Computed values

At the PBE level, rocksalt lead(II) selenide (Fm-3m) (+1.5% biaxial strain in the (001) plane) shows a calculated bandgap of 0.4 eV. As measured, unstrained PbSe (halite, Fm-3m) has a band gap of 0.27 eV.
At the PBEsol level, antifluorite lithium sulphide (Fm-3m) (+3% biaxial strain in the (110) plane, other dimensions held) shows a calculated bandgap of 3.2 eV.
At the AM05 level, AuSc (R-3m) shows an average volume per atom of 19 Å3/atom. When AuSc (Pm-3m) is measured, the volume is 19.14 Å³/atom (diffraction).
According to Stillinger-Weber (force field), sphalerite-type cadmium telluride (-3% uniaxial strain along [001]) has an average volume per atom of 34 Å3/atom. When unstrained CdTe (F-43m) is measured, the volume is 34.01 Å³/atom (diffraction).
According to PET-OMAD-S (machine-learned potential), ZnSrSbF (P4/nmm) has a G_VRH of 18.72 GPa, a VRH-averaged elastic modulus E of 49.71 GPa, an elastic modulus C11 of 97.41 GPa, an elastic modulus C12 of 27.56 GPa, an elastic modulus C13 of 39.02 GPa and an elastic modulus C33 of 48.26 GPa.
According to PET-OMAD-S (machine-learned potential), LiCuGa2Te4 (I-4) has a B0 of 41 GPa.
At the PBE level, Ti2CGe MAX phase (P63/mmc) shows an electronic density of states near the Fermi level (within about 0.2 eV) of 0.411 states/eV per atom.
According to PBEsol, BiLiMg (F-43m) (remark: without LO-TO splitting) has a highest phonon wavenumber at q = 0 (without LO–TO splitting) of 369 cm⁻¹.